How well do first-principles methods describe NbBr5 (P-1)?

Volume
- calculated, DFT-PBEsol: 31.6 Å³/atom
- calculated, revPBE+D3: 30.07 Å³/atom
- calculated, PBE0: 40.11 Å³/atom
- calculated, DFT-r2SCAN: 33.38 Å³/atom
- calculated, DFT-PBE: 40.82 Å³/atom
- calculated, SCAN: 32.46 Å³/atom
- calculated, HSE06+D3: 29.82 Å³/atom
- calculated, optB88-vdW: 30.98 Å³/atom
- calculated, DFT-HSE06: 39.83 Å³/atom
- calculated, PBE+D3: 30.87 Å³/atom
- calculated, optB86b-vdW: 30.58 Å³/atom
- calculated, r2SCAN+D3: 31.14 Å³/atom
- calculated, DFT (LDA): 27.9 Å³/atom
- calculated, vdW-DF3-opt2: 30.03 Å³/atom
- expt.: 30.28 Å³/atom (215 K, diffraction)